Computed values

[hybrid DFT (HSE06)] Ba2 O11 Te2 V2 (P2₁/m, monoclinic): unit-cell edge length a = 7.596 Å, b lattice parameter = 7.698 Å, unit-cell edge length c = 9.675 Å, unit cell parameter beta = 94.09 °
[r2SCAN+D3] hawleyite (CdS): unit-cell edge length a = 5.848 Å [expt.: a = 5.83 Å (cF8)]
[vdW-DF3-opt2] anduoite (RuAs₂): unit-cell edge length a = 5.457 Å, b lattice parameter = 6.211 Å, unit-cell edge length c = 2.996 Å [expt.: a = 5.428, b = 6.183, c = 2.969 Å (diffraction, on the paper's own axes)]
[DFT (PBEsol)] thenardite-type Ag₂SO₄: unit-cell edge length a = 5.464 Å, b lattice parameter = 11.350 Å, unit-cell edge length c = 12.232 Å [expt.: a = 5.796, b = 10.224, c = 12.667 Å (diffraction, on the paper's own axes)]
[PBE0] rocksalt MgS: unit-cell edge length a = 5.197 Å [expt.: a = 5.2 Å (298 K, X-ray powder diffraction)]
[rev-vdW-DF2] NaCl-type HfC: unit-cell edge length a = 4.635 Å [expt.: a = 4.65 Å (fcc)]
[hybrid DFT (HSE06)] high-temperature GeS₂ (remark: it relaxed far from the starting structure): unit-cell edge length a = 6.819 Å, b lattice parameter = 16.422 Å, unit-cell edge length c = 13.400 Å, unit cell parameter beta = 91.76 ° [expt.: a = 6.695, b = 16.037, c = 11.423 Å (monoclinic layered, single crystal, 300 K, single-crystal X-ray diffraction, on the paper's own axes)]
[SCAN] diamond cubic Si: unit-cell edge length a = 5.429 Å [expt.: a = 5.43 Å (298 K)]
[DFT (LDA)] demicheleite-(I) (BiSI) (Pnma): unit-cell edge length a = 8.312 Å, b lattice parameter = 4.108 Å, unit-cell edge length c = 10.013 Å [expt.: a = 8.46, b = 4.14, c = 10.15 Å (diffraction, on the paper's own axes)]
[r2SCAN+D4] beta-CdP₂ (P4₃2₁2, tetragonal): unit-cell edge length a = 5.293 Å, unit-cell edge length c = 19.765 Å [expt.: a = 5.28, c = 19.7 Å (tetragonal)]
[r2SCANh] intermetallic YAu₂ (I4/mmm, tetragonal): unit-cell edge length a = 3.721 Å, unit-cell edge length c = 9.005 Å [expt.: a = 3.691, c = 8.959 Å (MoSi2 type)]
[HSE06+D3] cobalt niobium oxide (Co₄Nb₂O₉) (P3̄c1, trigonal) (remark: D3 may have made this false): unit-cell edge length a = 5.135 Å, unit-cell edge length c = 13.985 Å [expt.: a = 5.169, c = 14.127 Å (powder, 295 K, X-ray diffraction)]
[revPBE+D3] Tl3CuNb2Se12 (P21/c) (remark: D3 may have made this false): unit-cell edge length a = 9.557 Å, b lattice parameter = 13.256 Å, unit-cell edge length c = 16.949 Å, unit cell parameter beta = 118.36 °
[DFT (r2SCAN)] rock-salt ZrC (Fm-3m): unit-cell edge length a = 4.710 Å [expt.: a = 4.693 Å (fcc)]
[optB86b-vdW] Cs2ZnGe3S8 (P21/c) (remark: it relaxed far from the starting structure): unit-cell edge length a = 7.263 Å, b lattice parameter = 17.014 Å, unit-cell edge length c = 14.928 Å, unit cell parameter beta = 124.91 °
[DFT (PBEsol)] fergusonite SmNbO₄: unit-cell edge length a = 7.106 Å, b lattice parameter = 11.118 Å, unit-cell edge length c = 5.106 Å, unit cell parameter beta = 130.97 ° [expt.: b = 11.18 Å (powder XRD, on the paper's own axes)]
[vdW-DF2] C15 ZrMo2 (Fd-3m): unit-cell edge length a = 7.754 Å [expt.: a = 7.589 Å]
[AM05] sulvanite Cu₃NbSe₄: unit-cell edge length a = 5.624 Å [expt.: a = 5.655 Å (powder XRD)]
[r2SCAN+rVV10] bismite (Bi₂O₃): unit-cell edge length a = 5.860 Å, b lattice parameter = 8.077 Å, unit-cell edge length c = 7.452 Å, unit cell parameter beta = 112.79 ° [expt.: a = 5.849, b = 8.166, c = 7.51 Å (monoclinic alpha, P21/c setting, on the paper's own axes)]
[AM05] Ruddlesden–Popper Sr₃Ti₂O₇ (I4/mmm, tetragonal): unit-cell edge length a = 3.893 Å, unit-cell edge length c = 20.254 Å [expt.: a = 3.898, c = 20.341 Å (powder, 300 K, X-ray diffraction)]
[revTPSS] α-Zr (P6₃/mmc, hexagonal): unit-cell edge length a = 3.207 Å, unit-cell edge length c = 5.136 Å [expt.: a = 3.231, c = 5.148 Å (α, hcp, 298 K)]
[hybrid DFT (HSE06)] orthorhombic BaCO₃ (Pnma, orthorhombic): unit-cell edge length a = 6.535 Å, b lattice parameter = 5.312 Å, unit-cell edge length c = 8.895 Å [expt.: a = 6.434, b = 5.316, c = 8.906 Å (diffraction, on the paper's own axes)]
[rev-vdW-DF2] copper tin sulfide (Cu₂SnS₃) (Cc, monoclinic): unit-cell edge length a = 6.671 Å, b lattice parameter = 11.552 Å, unit-cell edge length c = 6.702 Å, unit cell parameter beta = 109.67 ° [expt.: a = 6.65, b = 11.53, c = 6.66 Å (powder, on the paper's own axes)]
[HSE06+D3] C15 HfZn2 (Fd-3m): unit-cell edge length a = 7.230 Å [expt.: a = 7.32 Å (diffraction)]